Calculated properties

formula; symmetry; system; functional; volume [Å³ per atom]; observed
Cr2Mn3SiC; Fd-3m; -; DFT-r2SCAN; 11.9; -
Co₃In₂P₄; P2₁/m, no. 11; -; r2SCAN+rVV10; 15.6; -
CrSi₃; C2/m, no. 12; -; DFT-r2SCAN; 13.6; -
Cu₅Si₃; P2₁/m, no. 11; -; DFT-r2SCAN; 13.0; -
hexagonal FeInO₃; P6₃/mmc, no. 194; -; r2SCAN+U+rVV10; 11.7; volume = 11.67 Å³/atom (296 K, diffraction)
AlBe₄NO₄; R3̄m, no. 166; -; DFT-r2SCAN; 7.3; -
C15 LaNi2; Fd-3m; -; DFT-r2SCAN; 16.3; volume = 15.86 Å³/atom (diffraction)
Ag₁₇Pt₄Se₁₁; P3̄, no. 147; NSP calculation; r2SCAN+rVV10; 19.6; -
As₅Rh₃W; P2₁/c, no. 14; -; r2SCAN+rVV10; 16.4; -
Ba₂MoN₂; I4̄, no. 82; -; DFT-r2SCAN; 34.6; -
rhombohedral Sb₂Te₃; -; NSP calculation; r2SCAN+rVV10; 32.8; Sb2Te3 (R-3m): volume = 31.97 Å³/atom (302 K, diffraction)
CaCoCuTiV; Cmcm, no. 63; -; DFT-r2SCAN; 17.6; -
AlAsO4; I-4; -; r2SCAN+rVV10; 15.7; volume = 13.29 Å³/atom (diffraction)
Ge₂Se₃; R3̄m, no. 166; -; rev-vdW-DF2; 22.3; -
GaW₅; P4/nmm, no. 129; NSP calculation; DFT-r2SCAN; 15.7; -
H₇SrTa₂; Fd3̄m, no. 227; -; DFT-r2SCAN; 9.2; -